HSE06+D3 gives Sb2O(SeO3)2 (Imm2) a calculated minimum vertical gap between the valence and conduction bands of 4.83 eV, a density ρ of 4.21 g/cc and a decomposition energy ΔEd (compound minus competing phases) of 125 meV per atom.

When Fe2O3 (corundum-type alpha, R-3c) is measured, the highest zone-centre phonon is 610 cm⁻¹ (powder, Raman spectroscopy). harmonic phonons (r2SCAN+U, with PBEsol+U's Born charges) gives Fe₂O₃ (#36) (element: Fe) a lowest q = 0 optical phonon wavenumber at the r2SCAN+U level (negative for an unstable mode) of 108 cm^-1, a highest Γ-point phonon frequency without LO-TO splitting (r2SCAN+U) of 861 cm^-1, a lowest vibrational frequency among modes that double the unit cell (r2SCAN with Hubbard U, negative for an unstable mode) of 31 cm^-1, an imaginary soft-mode frequency from r2SCAN with a Hubbard U correction (most negative value, 0 if none) of 0 cm^-1, a highest lattice vibrational frequency from r2SCAN with a Hubbard U correction of 937 cm^-1 and a ⟨ωph⟩ (r2SCAN+U) of 362 cm^-1.

r2SCAN+rVV10 predicts that PaTe₅ (#63) has a heat of formation of -0.51 eV per atom.

r²SCAN gives the (310) surface of LaScGaN3 (Cc) a specific surface energy of 1.31 J m-2.

r²SCAN predicts that SrHgZn₄ (#187) has a bulk modulus of 61 GPa.

Boltzmann equation in r2SCAN predicts that CsRb₃Ir₄Ta₄O₂₄ (#149) has a mean relative phonon linewidth at room temperature (r2SCAN) of 3.4 %.

Measurements on WO3 (P21/c) find a size of the birefringence of 0.42 (single crystal, 298 K, maximum birefringence, modified Chaulnes method) and a refractive index of 2.3. r2SCAN, of the electrons alone, at long wavelengths gives WO₃ (#157) an optical anisotropy Δn of 0.158 and a n of 2.178.

GW (G0W0@r2SCAN) predicts that CsBaP (#129) has a calculated energy band gap of 2.02 eV.

r2SCAN+U predicts that WMo₂O₆ (#136) (temperature: 300) (remark: without scattering by spins) has a lattice thermal conductivity along the most conductive direction at room temperature (BTE, r2SCAN+U) of 26.67 W m⁻¹ K⁻¹, an average lattice thermal conductivity of the isotopically pure crystal at room temperature (BTE, r2SCAN+U) of 26.60 W m⁻¹ K⁻¹, a r2SCAN+U phonon thermal conductivity in the a direction at room temperature from Boltzmann transport theory of 26.67 W m⁻¹ K⁻¹, a lattice contribution to the thermal conductivity along b at room temperature (Peierls–Boltzmann equation, r2SCAN with a Hubbard U correction) of 26.67 W m⁻¹ K⁻¹ and a lattice thermal conductivity along the c axis at room temperature (BTE, r2SCAN+U) of 23.96 W m⁻¹ K⁻¹.

r²SCAN predicts that LiTi₄O₅ (#87) has a volume per atom of 9.2 Å³/atom.

r2SCAN+rVV10 gives Y₃Te₂I (#164) a heat of formation of -1.22 eV per atom.

HSE06 gives WB₂S₄ (#156) a calculated energy band gap of 2.13 eV.

r2SCAN's bands fitted to HSE06's (with spin-orbit coupling) gives BiGeTe₃ (#162) (temperature: 900, bands: hse06, carriers: holes, doping: 19) a SOC-included HSE06 gap of the input bands of 0.07 eV.

r²SCAN predicts that CdAu₂SiS₄ (#81) has a shear modulus of elasticity of 5 GPa and a Young's modulus of elasticity of 12 GPa.

r2SCAN+rVV10 predicts that the (100) facet of TlSn₂Br₅ (#33) has a specific surface energy of 0.22 J m-2.

r²SCAN predicts that RbSbTeO₆ (#74) has a density ρ of 5.42 g/cc, a decomposition energy ΔEd (compound minus competing phases) of -87 meV per atom and an E_coh of 4.03 eV per atom.